Calculated properties

| Crystal | Space group | System | measured | Theory | Remark | Result |
|---|---|---|---|---|---|---|
| Ni1 V1 | I41/amd | - | - | PBEsol | - | net magnetization 0.52 μB/atom |
| Au2 Sn1 | Fm-3m | - | - | HSE06 | - | volume 22.3 Å³/atom |
| Ag1 Al1 Cd2 Te4 | I-42m | - | - | AM05 | - | calculated min. direct gap 0.982 eV |
| Pd2AuIn4 | C2/m | - | - | HSE06 | without LO-TO splitting | maximum zone-center phonon frequency (no LO-TO splitting) 162 cm-1 |
| ScGa2BN4 | R3m | - | - | HSE06 | - | calculated min. direct gap 3.454 eV; orientationally averaged effective hole mass (harmonic average) 0.617 m0 |
| Cr2 Nb1 O8 Ti1 | C222 | - | - | r2SCAN | - | net magnetization 0.42 μB/atom |
| ScAlO3 | P63/mmc | - | - | LDA (VWN) | - | calculated min. direct gap 3.178 eV |
| F6 Mo1 V1 | I4/mmm | - | - | PBEsol | - | lattice constant a 5.608 angstrom; lattice parameter c 7.929 angstrom; ρ 3.475 g/cc; average nearest-neighbor distance 1.972 angstrom |
| Ag3 Ga2 Ni3 | Pmmm | in the unit cell of Ni3Cu3Ga2 | - | PBEsol | - | bulk modulus K 344 GPa |
| Ge2Te5 | C2/m | - | - | r2SCAN | - | formation enthalpy 0.02 eV/atom |
| Ca2 O1 S1 | I-42d | - | - | PET-MAD-S 1.6 (machine-learned potential) | without LO-TO splitting | maximum zone-center phonon frequency (no LO-TO splitting) 426 cm-1 |
| hcp Al | - | uniaxially strained by +0.8% along [0001] | unstrained Al (Fm-3m): volume 16.41 Å³/atom (diffraction) | HSE06 | doubtful: the k-mesh, or the interpolation on it, may be too coarse | volume 16.5 Å³/atom |
| Mo6 Nb5 Ta1 | Immm | biaxial ε_∥ = +3%, (100) plane | - | r2SCAN | - | longest Ta–neighbour distance in the first coordination sphere 2.872 angstrom; lattice strain perpendicular to the (100) planes -3.080 % |
| C8H10N14O4 | P-1 | biaxial ε_∥ = -1%, (001) plane | - | HSE06+D3 | - | longest H–neighbour distance in the first coordination sphere 1.085 angstrom |
| Co1 Cr1 Pt2 | P4/mmm | biaxial ε_∥ = +3%, (001) plane | - | PBEsol | doubtful | net magnetization 0.28 μB/atom |
| Au1 In1 Zr1 | P-43m | - | - | PET-OMAD-S (machine-learned potential) | - | Hill-averaged shear modulus G_H 22.34 GPa; aggregate Young's modulus Y (VRH) 62.13 GPa; ω_max(Γ) of the simulation cell 210.6 cm-1; energy relative to the ordered F-43m structure 234.2 meV/atom; polycrystalline Poisson's ratio ν (Hill average) 0.391; longitudinal sound velocity v_l (polycrystalline) 3.583 km/s |
| Ti3NbCN2 | Imm2 | - | - | r2SCAN | - | calculated electronic band gap 0.00 eV |
| PbHfO3 | Ima2 | +1.5% shear strain between [001] and [010] | - | r2SCAN | - | orientationally averaged effective hole mass (harmonic average) 1.337 m0; strain energy 0.490 meV/atom; shearing stress 0.691 GPa |
| Al2 Ir2 Mn1 Ni1 Ti2 | P-4m2 | - | - | PET-OMat-S (machine-learned potential) | - | Hill-averaged shear modulus G_H 87.45 GPa; aggregate Young's modulus Y (VRH) 228.9 GPa; elastic stiffness coefficient c11 330.6 GPa; elastic stiffness coefficient c12 108.2 GPa; elastic stiffness coefficient c13 160.6 GPa; elastic stiffness coefficient c33 274.8 GPa |
| Br1 Cl1 F1 Ge1 H3 | Pnma | - | - | HISS | - | calculated electronic band gap 4.70 eV |
| N | P21 | at 2 GPa | - | rev-vdW-DF2 | - | volume 16.1 Å³/atom |
| Cu1 O1 | P42/mmc | - | Cu1 O1 (C2/c): volume 9.85 Å³/atom (diffraction) | PBEsol | - | volume 10.7 Å³/atom |
| Cd1 Cs1 Er1 Te3 | Cmcm | - | - | BEEF-vdW | - | electronic DOS in a window of about ±0.4 eV centered on the Fermi energy 0.799 states/eV per atom; electron spin polarization in an energy window around E_F -73.48 %; largest local spin magnetic moment μ_spin 2.557 μ_B |
| Ba2 Sr1 Te3 | P-3m1 | - | - | PBEsol | - | formation enthalpy -1.77 eV/atom |